## N4 Nb3 Ta1 in Pmm2, -1% (001) biaxial strain
PET-OMAD-S (machine-learned potential) results
volume: 10 Å³/atom

## nickel antimonide in F$\bar{4}$3m
LDA results
volume: 22 Å³/atom
measured: NiSb (P63/mmc): volume = 17.28 Å³/atom (diffraction)

## α-cristobalite silicon dioxide in P4$_1$2$_1$2
MACE-MPA-0 (machine-learned potential) results
volume: 16 Å³/atom
measured: volume = 14.36 Å³/atom (301 K, diffraction)

## tetragonal potassium hexabromostannate in P4/mnc, -1% uniaxial deformation along [100]
MACE-MPA-0 (machine-learned potential) results
volume: 36 Å³/atom

## Ga2AlAs3 in P3m1
GFN1-xTB (tight binding) results
volume: 23 Å³/atom

## S1 Se1 Sn2 in R$\bar{3}$m
LDA results
volume: 24 Å³/atom

## rock salt lanthanum antimonide
PBEsol results
volume: 34 Å³/atom
measured: volume = 34.35 Å³/atom (diffraction)

## Pb1 Si1 Sn3 in R3m
PET-MAD-S 1.6 (machine-learned potential) results
volume: 33 Å³/atom

## InGa2AlP4 in Cm
GFN1-xTB (tight binding) results
volume: 23 Å³/atom

## Ge2 Hf1 O8 Sn1 in Cmm2, +2.4% (010) biaxial strain
SevenNet-l3i5 (machine-learned potential) results
volume: 12 Å³/atom

## C1 Li1 in Immm, +4.5% (001) biaxial strain
PBEsol results
volume: 12 Å³/atom
measured: unstrained C1 Li1 (Immm): volume = 11.99 Å³/atom (diffraction)

## Ni4GeSi3 in R3, +1.2% biaxial strain in the (0001) plane
PET-OMat-S (machine-learned potential) results
volume: 12 Å³/atom

## Bi2O2Se in I4/mmm
PBE results
volume: 19 Å³/atom
measured: volume = 18.49 Å³/atom (diffraction)

## O5 Sb1 Ta1 in I4mm, external pressure of 1.5 GPa
SevenNet-0 (machine-learned potential) results
volume: 19 Å³/atom

## As5 K3 O9 in P31m
PBE results
volume: 22 Å³/atom

## Ba2 O8 Si2 Zr1 in P4bm, -1.5% (001) biaxial strain
PET-MAD-S 1.6 (machine-learned potential) results
volume: 15 Å³/atom